| Formula | Symmetry | Theory | Remark | Result | measured |
|---|---|---|---|---|---|
| interface between Au and ZnS(001) | - | r²SCAN with HSE06 band edges | this method failed a lab check: a barrier's change between two contacts on one III–V crystal; this method failed a lab check: a barrier's change between two nitrides or other such compounds on Si or Ge | n-SBH 1.67 eV; p-SBH 1.69 eV | Au on ZnS: Schottky barrier for electrons = 2 eV (300 K, vacuum cleaved, photoresponse) |
| LuTaO₄(111̄) [P2/c]/CuSbS₂(001) [Pnma] | - | r²SCAN+rVV10 | - | work of separation W_sep 0.627 J/m2; shortest distance across the interface 2.13 Å; interface dipole potential step ΔV -0.358 eV | - |
| Sn(101) [I4₁/amd]/NbAs(101) [I4₁md], lattice match 2 | - | r²SCAN+rVV10 | - | work of separation W_sep 1.81 J/m2; shortest distance across the interface 2.70 Å; Φ(film) − Φ(substrate) -0.326 eV | - |
| orthorhombic NaCdAlF₆(011) | #62 | DFT-r2SCAN | - | surface energy σ 0.5 J/m2 | - |
| Fm-3m Pt(110) on Pm-3m LaAlO3(110) | - | r²SCAN+rVV10 with HSE06 band edges | this method failed a lab check: a barrier's change between two metals on one substrate | n-SBH 2.23 eV; p-SBH 2.64 eV | - |
| Pd(100) [Fm3̄m]/GeSe(100) [Pnma] | - | r²SCAN+rVV10 | - | shortest distance across the interface 2.33 Å; interface dipole potential step ΔV 0.959 eV | - |
| KCl(100) [Fm3̄m]/SnTe(100) [Fm3̄m] | - | r²SCAN+rVV10 | - | work of separation W_sep 0.325 J/m2; shortest distance across the interface 3.43 Å; interface dipole potential step ΔV -0.852 eV | - |
| Al(100) [Fm3̄m]/ScTe(101̄1) [P6₃/mmc], lattice match 3 | - | r²SCAN+rVV10 | - | work of separation W_sep 1.74 J/m2; shortest distance across the interface 2.86 Å; Φ(film) − Φ(substrate) 0.800 eV | - |
| film of W(110) on spinel-type ZnGa₂O₄(001) | - | r²SCAN+rVV10 with HSE06 band edges | - | n-SBH 0.809 eV | - |
| rock-salt zinc monoxide | - | r²SCAN+rVV10 | - | bulk modulus K 199 GPa | bulk modulus = 191 GPa (powder, 300 K, X-ray P-V-T Birch-Murnaghan fit) |
| Ta₅Si₃(101) [I4/mcm]/K₃P(101̄0) [P6₃/mmc] | - | r²SCAN+rVV10 | this method failed a lab check: work of separation | work of separation W_sep 1.37 J/m2 | - |
| CoHf/a-HfO₂ interface | - | r²SCAN with HSE06 band edges | a learned potential made the glass; doubtful | p-SBH 4.21 eV | - |
| HfSiO₄(101) [I4₁/amd] covered by TiSe(101̄0) [P6₃/mmc] | - | r²SCAN+rVV10 with HSE06 band edges | this method failed a lab check: a barrier's change between two metals on one substrate | n-SBH 4.34 eV; p-SBH 2.95 eV | - |
| PtF₄(010) [Fdd2] covered by Pd₇Se₂(100) [P2₁/c] | - | r²SCAN+rVV10 with HSE06 band edges | this method failed a lab check: a barrier's change between two metals on one substrate | n-SBH 0.991 eV; p-SBH 2.31 eV | - |
| Ag₂SO₄(001) [Fddd] deposited on WSe₂(0001) [P6₃/mmc] | - | r²SCAN+rVV10 with HSE06 band edges | - | valence band offset (film relative to the substrate) -1.38 eV; conduction band offset (film relative to the substrate) 0.365 eV | - |
| 1L-GeSe on a Cr(110) electrode | - | r²SCAN+rVV10 with HSE06 band edges | the sheet didn't stay whole; this method failed a lab check: a barrier's change between two contacts, against spectra | n-SBH 0.926 eV; p-SBH 0.945 eV | - |
| NaYS₂(101̄4) [R3̄m] covered by Ag(100) [Fm3̄m] | - | r²SCAN+rVV10 with HSE06 band edges | this method failed a lab check: a barrier's change between two metals on one substrate | n-SBH 0.733 eV; p-SBH 2.45 eV | - |
| Zr₃AlN(001) [Cmcm]/PtP₂(110) [Pa3̄] | - | r²SCAN+rVV10 | - | shortest distance across the interface 2.37 Å; interface dipole potential step ΔV -1.25 eV | - |
| Sc2HfN3 | P-3m1 | DFT-r2SCAN | - | E_form -2.2 eV/atom | - |
| P4/mbm Mo3B2(110) on P63/mmc Ru(10-11) | - | r²SCAN+rVV10 | - | work of separation W_sep 6.15 J/m2; shortest distance across the interface 2.47 Å; Φ(film) − Φ(substrate) -0.137 eV | - |
| P63/mmc Ru(10-11) on R-3c Ga2O3(0001), fit 2 | - | r²SCAN+rVV10 with HSE06 band edges | this method failed a lab check: a barrier's change between two metals on one substrate | n-SBH 1.24 eV; p-SBH 3.40 eV | - |
| Fm-3m Ag(111) on R-3m YOF(0001) | - | r²SCAN+rVV10 with HSE06 band edges | this method failed a lab check: a barrier's change between two metals on one substrate | n-SBH 3.08 eV; p-SBH 3.58 eV | - |
| Ag₃PO₄(110) [P4̄3n]/BaSnO₃(110) [Pm3̄m] | - | r²SCAN+rVV10 | - | work of separation W_sep 1.11 J/m2; shortest distance across the interface 2.18 Å; interface dipole potential step ΔV -0.220 eV | - |
| Pm-3n Nb3Ge(110) on F-43m AlSb(110) | - | r²SCAN+rVV10 | - | shortest distance across the interface 2.63 Å; interface dipole potential step ΔV -0.710 eV | - |